Computed values

* 3R-MoSe2 (R3m), neutral Mo vacancy, 36-atom cell, Se-rich: DFT (LDA) (remark: doubtful: it includes the strain energy of another functional's geometry) energy of formation 3.9 eV
* Ir1 Ru1 (P4/mmm), (1 1 0) surface, 9.6 Å film: DFT (PBE) E_surf 3.1 J/m2
* RuNiGe2 (P21), (100) surface, 4.8 Å film: PET-OMat-S (machine-learned potential) E_surf 1.3 J/m2
* Pt2 S2 Se4 Ti1 (Cm), 2D sheet, 1 layer: PBE+D3(BJ) (remark: doubtful) E_vac − E_CBM 4.9 eV
* In2Ga2As3Sb (R3m), Sn substituting for In (next to 4 As), 1 in 8: DFT (PBEsol) (remark: doubtful) ΔE_sub 0.6 eV
* trigonal SbI3, 2D sheet, 2 layers: PBE+D3(BJ) E_vac − E_CBM 3.9 eV
* Zr2AlC MAX phase (P63/mmc), B substituting for C, 25% B: PW91 (remark: doubtful: the average over energy may be far from the value at the Fermi level itself, and can even change the other way) DOS within ~0.4 eV of E_F 0.520 states/eV per atom
* Ni3 Pd1 (Pmmm), (1 1 0) surface, 8.3 Å film: DFT (PBEsol) DOS within ~0.2 eV of E_F 1.743 states/eV per atom, degree of spin polarisation around E_F -80.39 %, largest atomic spin magnetic moment 0.747 Bohr magnetons
* ordered Hf0.5Ti0.5Si2 (F222), Ta_Hf center, 1 in 6: DFT (PBEsol) DOS within ~0.4 eV of E_F 0.314 states/eV per atom
* ordered CdSe0.5Te0.5 (P3m1), (11-20) surface, 6.7 Å film: DFT (LDA) E_vac − E_VBM 5.8 eV
* ordered Ge2PBr0.5Cl0.5, C_P center (site 1 of 2) in a sheet, 12.5% C: DFT (PBEsol) (remark: doubtful: the moment doesn't fit the electron count, so bands are partly filled on this k-mesh) cell spin magnetic moment 0.549 Bohr magnetons, largest atomic spin magnetic moment 0.033 Bohr magnetons
* calcite-type ZnCO3: DFT (PBE) a-axis length 4.714 Å, c-axis length 15.27 Å [experimental value: a = 4.652, c = 15.025 Å (calcite type)]
* ordered W0.5Mo0.5S0.5Se1.5 (Cm), W_Mo^{0} center (next to 3 S and 3 Se), 24-atom cell: PBE0@PBE calculated maximum gap around the Fermi energy 1.959 eV, calculated gap between the highest occupied and lowest unoccupied levels 1.959 eV
* ordered Mg0.5Cd0.5S (Cm): HSE06@PBE calculated band gap 3.0 eV
* Cd3 Na1 (Fm-3m): DFT (PBE) DOS within ~0.4 eV of E_F 0.327 states/eV per atom, Hill shear modulus 8.52 GPa, Young's modulus E in the Hill approximation 23.40 GPa, single-crystal elastic constant C11 32.22 GPa, single-crystal elastic constant C12 29.77 GPa, single-crystal elastic constant C44 22.85 GPa
* ordered Zr0.5Ti0.5Si (Pmc21), (0 1 0) surface, 5.2 Å film: DFT (PBE) DOS within ~0.2 eV of E_F 1.244 states/eV per atom
* ordered ZnS0.5Se0.5 (P3m1), In_Zn center (next to 1 S and 3 Se), 1 in 18: PET-OMat-S (machine-learned potential) ΔE_sub 1.1 eV
* Co1 Ni1 Si4 (R-3m), Co_i^{0} center, 24-atom cell, from the pure elements: PET-OMat-S (machine-learned potential) energy of formation -0.2 eV
* ferruccite (NaBF4), (0 0 1) surface, 6.9 Å film: DFT (PBEsol) E_vac − E_CBM 1.5 eV
* Ba1 Pt1 Sb1 (P-6m2), Cu_Pt center, 1 in 8: WC (remark: doubtful: it includes the strain energy of another functional's geometry) ΔE_sub 0.6 eV
* monoclinic HfO2: HSE06@PBE calculated minimum vertical band gap 5.948 eV [experimental value: smallest direct gap 5.61 eV (monoclinic, powder, 300 K, diffuse reflectance)]
* Ag1 In1 S2 (Fdd2), V_S^{0} center, under -1% of biaxial strain in the (110) plane, 32-atom cell: DFT (PBEsol) average outward displacement of the defect's nearest neighbors -0.612 Å, maximum change in position of a host atom 0.895 Å
* Al2 As1 Ga1 P2 (Imm2), (1 0 0) surface, 11.7 Å film: DFT (r2SCAN) E_vac − E_CBM 4.3 eV
* Cu, slab cut parallel to the (001) plane, about 7 Å thick: DFT (PBEsol) workfunction 4.7 eV